## rutile GeO2 (P4_2/mnm, no. 136), (001) plane strained biaxially by +0.5%
GGA-PBE results
remark: doubtful
average high-frequency dielectric constant: 4.587
polarization-averaged long-wavelength refractive index: 2.142
measured: unstrained GeO2 (P42/mnm): electronic permittivity = 4.4 (along c); unstrained GeO2 (tetragonal, rutile, P42/mnm): refractive index = 2.05